{"formula": "Ca3SiO", "sg": "Imma", "xc": "HSE06", "lattice parameter a [Å]": 6.645, "b [Å]": 9.400, "unit-cell edge length c [Å]": 6.667, "mass per unit volume [g/cm^3]": 2.621, "avg. NN distance rNN [Å]": 2.508, "O–neighbour distance averaged over the 6 closest atoms [Å]": 2.360, "experimental value": "a = 6.668, b = 9.43, c = 6.668 Å (single crystal, 295 K, single-crystal XRD, on the paper's own axes)"}
{"formula": "trigonal BaSi2", "sg": "P-3m1", "case": "-1.5% biaxial strain in the (11-20) plane", "xc": "r2SCAN", "lattice parameter a [Å]": 4.020, "unit-cell edge length c [Å]": 5.298, "mass per unit volume [g/cm^3]": 4.286, "avg. NN distance rNN [Å]": 2.696, "shortest Si–neighbor distance in the first coordination shell [Å]": 2.409, "maximum first-shell Si–neighbour separation r_max [Å]": 2.432, "experimental value": "BaSi2 (high-pressure form, EuGe2 type, P-3m1): density 4.26 g/cm³; unstrained BaSi2 (P-3m1): a = 4.061, c = 5.293 Å (polycrystal, powder XRD)"}
{"formula": "CaSnZnSb2", "sg": "Cmc2_1", "xc": "PBEsol", "remark": "doubtful: the k-mesh, or the interpolation on it, may be too coarse", "lattice parameter a [Å]": 4.813, "b [Å]": 16.04, "unit-cell edge length c [Å]": 6.862}
{"formula": "Cs2Ca2AsSb", "sg": "P4mm", "xc": "r2SCAN", "lattice parameter a [Å]": 5.316, "unit-cell edge length c [Å]": 8.603, "mass per unit volume [g/cm^3]": 3.706, "avg. NN distance rNN [Å]": 3.320}
{"formula": "Ta2CuPdAl2", "sg": "C2/m", "xc": "r2SCAN", "lattice parameter a [Å]": 8.599, "b [Å]": 5.108, "unit-cell edge length c [Å]": 4.987, "mass per unit volume [g/cm^3]": 10.88, "avg. NN distance rNN [Å]": 2.631, "conventional unit cell angle β [degrees]": 125.2}
{"formula": "In3AlSbAs3", "sg": "Pmm2", "case": "at 2 GPa", "xc": "r2SCAN", "lattice parameter a [Å]": 4.288, "b [Å]": 4.265, "unit-cell edge length c [Å]": 12.12, "mass per unit volume [g/cm^3]": 5.380, "avg. NN distance rNN [Å]": 2.587, "mean distance between the antimony site and the 4 closest atoms [Å]": 2.691}
{"formula": "MgSn5", "sg": "P-62m", "case": "+0.75% uniaxial strain along [0001]", "xc": "PBEsol", "lattice parameter a [Å]": 5.680, "unit-cell edge length c [Å]": 5.459, "mass per unit volume [g/cm^3]": 6.726, "avg. NN distance rNN [Å]": 3.245, "maximum first-shell Sn–neighbour separation r_max [Å]": 3.334, "avg. transverse strain εT [%]": -0.172}
{"formula": "Al3Ga2PAs4", "sg": "Imm2", "case": "at 1 GPa", "xc": "HSE06", "lattice parameter a [Å]": 3.971, "b [Å]": 3.972, "unit-cell edge length c [Å]": 28.07, "mass per unit volume [g/cm^3]": 4.133, "avg. NN distance rNN [Å]": 2.426, "shortest P–neighbor distance in the first coordination shell [Å]": 2.384}
{"formula": "Ta3AlC2 MAX phase", "case": "+1.5% uniaxial strain along [0001]", "xc": "r2SCAN", "lattice parameter a [Å]": 3.077, "unit-cell edge length c [Å]": 19.49, "mass per unit volume [g/cm^3]": 12.34, "avg. NN distance rNN [Å]": 2.310, "shortest Ta–neighbor distance in the first coordination shell [Å]": 2.190, "maximum first-shell Ta–neighbour separation r_max [Å]": 2.214, "experimental value": "unstrained Ta3AlC2 (P63/mmc): a = 3.09, c = 19.16 Å, density 12.2 g/cm³ (theoretical density from lattice parameters)"}
{"formula": "Sr2Rh3Sn", "sg": "R-3m", "xc": "r2SCAN", "lattice parameter a [Å]": 5.792, "unit-cell edge length c [Å]": 12.74, "mass per unit volume [g/cm^3]": 8.108, "avg. NN distance rNN [Å]": 2.842}
{"formula": "LaCl", "sg": "C2/m", "xc": "rVV10", "lattice parameter a [Å]": 7.021, "b [Å]": 4.056, "mass per unit volume [g/cm^3]": 4.370, "avg. NN distance rNN [Å]": 2.940, "La–neighbour distance averaged over the 3 closest atoms [Å]": 2.941}
{"formula": "Ti2V2N3", "sg": "C2/m", "xc": "r2SCAN", "lattice parameter a [Å]": 9.835, "b [Å]": 2.947, "unit-cell edge length c [Å]": 5.050, "mass per unit volume [g/cm^3]": 5.610, "avg. NN distance rNN [Å]": 2.016, "conventional unit cell angle β [degrees]": 104.3}
{"formula": "CdO", "sg": "I4/m", "xc": "HSE06", "lattice parameter a [Å]": 9.068, "unit-cell edge length c [Å]": 3.763, "mass per unit volume [g/cm^3]": 5.514, "avg. NN distance rNN [Å]": 2.122, "shortest Cd–neighbor distance in the first coordination shell [Å]": 2.122, "maximum first-shell Cd–neighbour separation r_max [Å]": 2.227, "experimental value": "CdO (rock-salt, Fm-3m): density 8.15 g/cm³"}
{"formula": "Na2TlPSe4", "sg": "I-42m", "case": "at 4 GPa", "xc": "r2SCAN", "lattice parameter a [Å]": 7.207, "unit-cell edge length c [Å]": 7.633, "mass per unit volume [g/cm^3]": 5.003, "avg. NN distance rNN [Å]": 2.466, "shortest Tl–neighbor distance in the first coordination shell [Å]": 3.256, "maximum first-shell Tl–neighbour separation r_max [Å]": 4.077}
{"formula": "TiTe2", "sg": "P6_3mc", "case": "+3% biaxial strain in the (0001) plane", "xc": "r2SCAN+D3(BJ)", "lattice parameter a [Å]": 3.875, "unit-cell edge length c [Å]": 13.16, "mass per unit volume [g/cm^3]": 5.879, "avg. NN distance rNN [Å]": 2.781, "shortest Te–neighbor distance in the first coordination shell [Å]": 2.778, "maximum first-shell Te–neighbour separation r_max [Å]": 2.787, "experimental value": "unstrained TiTe2 (P-3m1): density 6.28 g/cm³"}
{"formula": "monoclinic Ag2CO3", "case": "-1.5% biaxial strain in the (010) plane", "xc": "r2SCAN", "lattice parameter a [Å]": 3.133, "b [Å]": 9.772, "unit-cell edge length c [Å]": 4.829, "mass per unit volume [g/cm^3]": 6.207, "avg. NN distance rNN [Å]": 1.596, "shortest O–neighbor distance in the first coordination shell [Å]": 1.283, "experimental value": "Ag2CO3 (P21/m): a = 4.852, b = 9.553, c = 3.255 Å (diffraction structure refinement, on the paper's own axes); unstrained Ag2CO3 (P21/m): density 6.08 g/cm³ (298 K)"}
{"formula": "MgHfBi", "sg": "P4/nmm", "xc": "r2SCAN", "lattice parameter a [Å]": 4.354, "unit-cell edge length c [Å]": 7.559, "mass per unit volume [g/cm^3]": 9.541, "avg. NN distance rNN [Å]": 3.022}
{"formula": "Ta3Mo5", "sg": "Amm2", "xc": "r2SCAN", "lattice parameter a [Å]": 3.196, "b [Å]": 12.78, "unit-cell edge length c [Å]": 6.426, "mass per unit volume [g/cm^3]": 12.94, "avg. NN distance rNN [Å]": 2.748}
{"formula": "CdSnGePAs", "sg": "P1", "xc": "r2SCAN", "lattice parameter a [Å]": 3.904, "b [Å]": 5.086, "unit-cell edge length c [Å]": 6.590, "mass per unit volume [g/cm^3]": 5.635, "avg. NN distance rNN [Å]": 2.507, "Sn–neighbour distance averaged over the 4 closest atoms [Å]": 2.677}
{"formula": "Au5Cu4", "sg": "I4/mmm", "xc": "r2SCAN", "remark": "doubtful: two programs disagree under PBEsol", "lattice parameter a [Å]": 8.689}
{"formula": "NaPbSeI", "sg": "R3m", "xc": "r2SCAN", "lattice parameter a [Å]": 4.392, "unit-cell edge length c [Å]": 22.84, "mass per unit volume [g/cm^3]": 5.693, "avg. NN distance rNN [Å]": 3.047}
{"formula": "B20 RuGe", "sg": "P213", "case": "-1% uniaxial strain along [111]", "xc": "r2SCAN", "lattice parameter a [Å]": 4.848, "mass per unit volume [g/cm^3]": 10.13, "avg. NN distance rNN [Å]": 2.449, "shortest Ru–neighbor distance in the first coordination shell [Å]": 2.437, "maximum first-shell Ru–neighbour separation r_max [Å]": 2.980, "avg. transverse strain εT [%]": 0.231, "experimental value": "unstrained RuGe (P213): a = 4.847 Å (X-ray diffraction)"}
{"formula": "HfCo2Cu", "sg": "P4/mmm", "xc": "r2SCAN", "lattice parameter a [Å]": 3.825, "unit-cell edge length c [Å]": 3.508, "mass per unit volume [g/cm^3]": 11.64, "avg. NN distance rNN [Å]": 2.595}
{"formula": "Nb5Co", "sg": "P4/mmm", "xc": "r2SCAN", "lattice parameter a [Å]": 3.240, "unit-cell edge length c [Å]": 9.538, "mass per unit volume [g/cm^3]": 8.680, "avg. NN distance rNN [Å]": 2.770, "Co–neighbour distance averaged over the 8 closest atoms [Å]": 2.710}